Computed values

crystal, symmetry, system, functional, calculated lowest direct bandgap [eV], experiment
rutile-type zirconium oxide, -, +1.2% biaxial strain parallel to (100), DFT (r2SCAN), 4.058, "unstrained ZrO2 (monoclinic, P21/c): smallest direct gap = 5.3 eV (electron energy loss spectroscopy)"
zinc-blende gallium antimonide, "F-43m, #216", -, rSCAN, 0.359, "band gap = 0.7 eV (cubic, 300 K)"